First-principles data

- AlB2-type MgB2 (P6/mmm): PBEsol density of states within about 0.2 eV of the Fermi level 0.232 states/eV per atom, mean Fermi velocity 8.501 10⁵ m/s, shear modulus (Hill average) 126.3 GPa, Young's modulus (Hill average) 297.0 GPa, elastic constant C11 439.1 GPa, elastic constant C12 64.16 GPa; vs expt.: shear modulus 115.6 GPa (polycrystal, 295 K, resonant ultrasound spectroscopy), Young's modulus 273.5 GPa (ceramic, resonant ultrasound spectroscopy)